BaAu2Se2 (space group I41/amd) | r2SCAN (remark: without LO-TO splitting) | top optical phonon: 237 cm-1
LiInS2 (space group Pna21) | r2SCAN | theoretical band gap: 2.76 eV; vs measured: band gap 3.59 eV (298 K)
Tl2BiF5 (space group Fmm2) | r2SCAN, static, by perturbation theory | powder-averaged static d: 1.36 pm/V | largest static d for like polarisations: 2.20 pm/V
LuOI (space group P4/nmm) | r2SCAN+rVV10 | volume: 22.5 Å³/atom; vs measured: volume 22.80 Å³/atom (293 K, diffraction)